DFT results

Sr3ZrSn2O9 (Pmm2) by vdW-DF-cx (remark: doubtful) → volume 14 Å³/atom
SrAl2PbO6 (P4/mmm) by PBEsol → volume 11 Å³/atom
Sr2ZrNbO6 (P4/mmm) by PBEsol → volume 14 Å³/atom
AsTaF8 (Cmmm) by PBE+D3(BJ) → volume 15 Å³/atom
IrNiGeSi (Pmn21) by LDA → volume 14 Å³/atom
WMoAl10 (P312), +0.5% [1-100] uniaxial strain by EAM (force field) → volume 17 Å³/atom
CaMg2Bi2 (P-3m1) by MACE-MPA-0+D3(BJ) (machine-learned potential) → volume 29 Å³/atom; vs measured: volume 29.76 Å³/atom (diffraction)
TiSnS2Se2 (P3m1) by rev-vdW-DF2 → volume 23 Å³/atom
ScAlN2 (C2/m) by r²SCAN → volume 10 Å³/atom
MgZnSnO4 (Imma), biaxial ε∥ = +1%, (001) plane by PBEsol → volume 12 Å³/atom
zinc metasilicate (ZnSiO3) (R32), +3.6% [0001] uniaxial strain by LDA → volume 9 Å³/atom; vs measured: unstrained ZnSiO3 (C2/c): volume 11.05 Å³/atom (diffraction)
SnPt2S6 (P-3m1) by rev-vdW-DF2 → volume 20 Å³/atom
K3MnF7 (P4/mbm) by PBE+U → volume 16 Å³/atom
zirconium diselenide (ZrSe2) (P42/nmc) by LDA → volume 23 Å³/atom
In4TeSe2S (R3m), biaxial ε∥ = -1.5%, (0001) plane by PBE+D3(BJ) → volume 29 Å³/atom
wurtzite indium arsenide by optB88-vdW → volume 29 Å³/atom; vs measured: InAs (F-43m): volume 27.79 Å³/atom (diffraction)